Calculated properties

According to r²SCAN, Y2PtCuAl4 [Amm2] has a shear modulus of elasticity of 64.0 GPa, a Young's modulus E of 158 GPa, a Poisson ratio (ν) of 0.23, a D_calc of 6.11 g/cm³, a bulk modulus −V(∂P/∂V) of 96.2 GPa and a universal anisotropy index A^U of 0.62.
At the r²SCAN level, Ca2MgSe3 [Immm] shows a shear modulus of elasticity of 36.7 GPa, a Young's modulus E of 90.2 GPa, a Poisson ratio (ν) of 0.23, a D_calc of 3.89 g/cm³, a bulk modulus −V(∂P/∂V) of 55.4 GPa and a universal anisotropy index A^U of 0.10.
At the r2SCAN+rVV10 level, La4SnSeS2 [P2/m] shows a shear modulus of elasticity of 39.1 GPa, a Young's modulus E of 99.0 GPa, a Poisson ratio (ν) of 0.27, a D_calc of 5.95 g/cm³, a bulk modulus −V(∂P/∂V) of 70.6 GPa and a universal anisotropy index A^U of 1.7.
According to r²SCAN, BaPtF6 [R-3m] has a shear modulus of elasticity of 24.9 GPa, a Young's modulus E of 65.2 GPa, a Poisson ratio (ν) of 0.31, a D_calc of 6.31 g/cm³, a bulk modulus −V(∂P/∂V) of 57.1 GPa and a universal anisotropy index A^U of 0.39.
At the r²SCAN level, CaYPd6 [P4/mmm] shows a shear modulus of elasticity of 39.2 GPa, a Young's modulus E of 106 GPa, a Poisson ratio (ν) of 0.35, a D_calc of 9.28 g/cm³, a bulk modulus −V(∂P/∂V) of 120 GPa and a universal anisotropy index A^U of 1.7.
At the r²SCAN level, TiFeAl2 [F-43m] shows a shear modulus of elasticity of 61.9 GPa, a Young's modulus E of 156 GPa, a Poisson ratio (ν) of 0.26, a D_calc of 4.76 g/cm³, a bulk modulus −V(∂P/∂V) of 110 GPa and a universal anisotropy index A^U of 2.9.
According to r2SCAN+U, Ni3(SeO3)3·H2O [P-1] has a shear modulus of elasticity of 29.6 GPa, a Young's modulus E of 73.4 GPa, a Poisson ratio (ν) of 0.24, a D_calc of 4.31 g/cm³, a bulk modulus −V(∂P/∂V) of 45.0 GPa and a universal anisotropy index A^U of 0.52.
According to r²SCAN, CsCl-type MgAg has a shear modulus of elasticity of 32.2 GPa, a Young's modulus E of 83.9 GPa, a Poisson ratio (ν) of 0.30, a D_calc of 6.09 g/cm³, a bulk modulus −V(∂P/∂V) of 70.8 GPa and a universal anisotropy index A^U of 2.5. As measured, MgAg (Pm-3m) has a density of 6.05 g/cm³ (beta', single crystal, 250 K) and a bulk modulus of 66.2 GPa (single crystal, 250 K, adiabatic).
At the r2SCAN+U level, SrNiF6 [R-3] shows a shear modulus of elasticity of 10.5 GPa, a Young's modulus E of 28.1 GPa, a Poisson ratio (ν) of 0.34, a D_calc of 4.03 g/cm³, a bulk modulus −V(∂P/∂V) of 29.2 GPa and a universal anisotropy index A^U of 52.
At the r2SCAN+rVV10 level, MgCdGe2As4 [I-4] shows a shear modulus of elasticity of 29.8 GPa, a Young's modulus E of 77.2 GPa, a Poisson ratio (ν) of 0.29, a D_calc of 4.90 g/cm³, a bulk modulus −V(∂P/∂V) of 62.4 GPa and a universal anisotropy index A^U of 0.77.
At the r²SCAN level, La3NiGe3 [C2/m] shows a shear modulus of elasticity of 35.6 GPa, a Young's modulus E of 91.0 GPa, a Poisson ratio (ν) of 0.28, a D_calc of 6.81 g/cm³, a bulk modulus −V(∂P/∂V) of 67.9 GPa and a universal anisotropy index A^U of 0.65.
According to r²SCAN, Na3RuH7 [P42/mnm] has a shear modulus of elasticity of 19.1 GPa, a Young's modulus E of 47.5 GPa, a Poisson ratio (ν) of 0.24, a D_calc of 2.50 g/cm³, a bulk modulus −V(∂P/∂V) of 30.7 GPa and a universal anisotropy index A^U of 0.21.
At the r²SCAN level, RhTi5S10 [P-1] shows a shear modulus of elasticity of 48.8 GPa, a Young's modulus E of 119 GPa, a Poisson ratio (ν) of 0.22, a D_calc of 3.82 g/cm³, a bulk modulus −V(∂P/∂V) of 69.1 GPa and a universal anisotropy index A^U of 0.31.
At the r²SCAN level, Nb2Ni3B2 [Cmmm] shows a shear modulus of elasticity of 123 GPa, a Young's modulus E of 316 GPa, a Poisson ratio (ν) of 0.28, a D_calc of 8.22 g/cm³, a bulk modulus −V(∂P/∂V) of 245 GPa and a universal anisotropy index A^U of 0.58.
At the r2SCAN+U level, NH4NaMnP2O7·3H2O [Cc] shows a shear modulus of elasticity of 26.3 GPa, a Young's modulus E of 66.6 GPa, a Poisson ratio (ν) of 0.27, a D_calc of 2.43 g/cm³, a bulk modulus −V(∂P/∂V) of 46.8 GPa and a universal anisotropy index A^U of 0.14.
According to r²SCAN, Sc2FeSnC [P4/mmm] has a shear modulus of elasticity of 72.1 GPa, a Young's modulus E of 178 GPa, a Poisson ratio (ν) of 0.23, a D_calc of 5.56 g/cm³, a bulk modulus −V(∂P/∂V) of 111 GPa and a universal anisotropy index A^U of 0.17.